When La₄Se₃SCl₄ (space group Pm) (+2.4% biaxial strain in the (001) plane) is calculated with r2SCAN, the longest distance from Cl to its first shell of neighbours is 3.806 Å and the strain normal to the (001) plane is -1.746 %.

When TiCuZnAl (space group Pmmm) is calculated with MS2, the volume is 14.1 Å³ per atom.

When Cu₂Ga₃ (space group P3̄m1) (+2.25% uniaxial strain along [0001], other dimensions held) is calculated with LDA (VWN), the density of states within about 0.2 eV of the Fermi level is 0.371 states/eV per atom.

Experiment gives unstrained Ba2WO5 (Pnma) a band gap of 3.9 eV (powder, UV-vis diffuse reflectance). When Ba₂WO₅ (space group Pnma) (+1% uniaxial strain along [001]) is calculated with DSH, the calculated smallest direct gap is 5.552 eV.